Task: estimate the DFT (r2SCAN) result for LuZnSn in P63/mmc.
Answer: cell volume per atom 22 Å³/atom

Experimentally, Cr2F5 (C2/c) has a volume of 12.85 Å³/atom (diffraction).
Task: estimate the r²SCAN+U result for Cr2F5 in C2/m.
Answer: cell volume per atom 14 Å³/atom

Q: What does hybrid DFT (HSE06) give for Ag2In2Te3S in C2?
A: The cell volume per atom is 32 Å³/atom.

Q: What does DFT (r2SCAN) give for RbLiZnBr4 in I-4?
A: The cell volume per atom is 33 Å³/atom.